First-principles data

AlMo (Cmmm) / PBE / density of states within about 0.2 eV of the Fermi level 0.451 states/eV per atom
Mg4CuSe5 (I4/mmm), +0.75% biaxial strain in the (001) plane / PBEsol / strain normal to the (001) plane -0.463 %
4H-silicon carbide, initial structure: P63mc / HSEsol / calculated band gap 3.1 eV [experimental value: band gap = 3.3 eV (4H, indirect)]
NbSiC2 (P3m1) / TPSS / density of states within about 0.2 eV of the Fermi level 0.238 states/eV per atom
B1 niobium(IV) carbide, ε_biax = -0.8% in the (001) plane / PBEsol / volume 11 Å³ per atom [experimental value: unstrained NbC (Fm-3m): volume = 11.16 Å³/atom (diffraction)]
V6AlSb (Pm-3), +3% biaxial strain in the (111) plane, other dimensions held / PBE / density of states within about 0.2 eV of the Fermi level 1.519 states/eV per atom / energy relative to the unstrained cell 24.81 meV/atom / mean in-plane stress, positive in tension 8.954 GPa
Ge2HfZrO6 (P4/mmm) / PBE (remark: doubtful) / hole mass (harmonic mean over directions) 1.665 m_e
ordered Sn0.5Ge0.5Te (Fd-3m) / LDA (remark: doubtful: the gap is so narrow that the bands may be crossed or inverted) / calculated band gap 0.0 eV
AuAlBr4 (R-3m) / rVV10 / volume 26 Å³ per atom
CsO (cesium peroxide) (Immm) / PBEsol / hole mass (harmonic mean over directions) 1.509 m_e
CaZnTi2O6 (P4/mmm) / PBE / formation energy -2.5 eV per atom
Al2NAs (R3m) / revPBE+D3(BJ) / volume 15 Å³ per atom